DFT results

At the HSE06+D3(BJ) level, CaB2N4H16 (C2/m) shows a calculated widest gap near the Fermi level of 7.316 eV and a calculated gap between filled and empty levels of 7.316 eV.
At the r²SCAN0 level, GeSi11 (C222) shows a calculated widest gap near the Fermi level of 1.828 eV and a calculated gap between filled and empty levels of 1.828 eV.
According to HSE06, S substituting for O (site 2 of 2) in MgIn2GeO6 (R3) (1 in 24) has a calculated widest gap near the Fermi level of 3.120 eV and a calculated gap between filled and empty levels of 3.120 eV.
According to HLE17, ZrSn2S5Se (Cm) has a calculated widest gap near the Fermi level of 0.773 eV and a calculated gap between filled and empty levels of 0.773 eV.
At the HSE06 level, monoclinic CoGeO3 shows a calculated widest gap near the Fermi level of 2.893 eV, a calculated gap between filled and empty levels of 2.893 eV and a largest spin moment on one atom of 2.707 μB. In experiments on it, the ordered moment is 2.86 μB (single crystal, for Co, 3 K, single-crystal neutron diffraction).
At the r2SCAN level, a Cl atom occupying an O lattice site (Cl_O) in LaVO4 (I41/a) (12.5% Cl-doped) (remark: doubtful) shows a calculated widest gap near the Fermi level of 2.099 eV. Measurements on undoped LaVO4 (monoclinic monazite, P21/c) find a band gap of 3.4 eV (powder, 300 K, diffuse reflectance).
According to HSE06, GeS2 (I-42d) has a calculated widest gap near the Fermi level of 3.722 eV and a calculated gap between filled and empty levels of 3.722 eV. Experimentally, GeS2 (phase not stated) has a band gap of 3.4 eV.
At the r2SCAN level, ordered In0.1Al0.9Sb (P1) shows a calculated widest gap near the Fermi level of 1.390 eV and a calculated gap between filled and empty levels of 1.390 eV.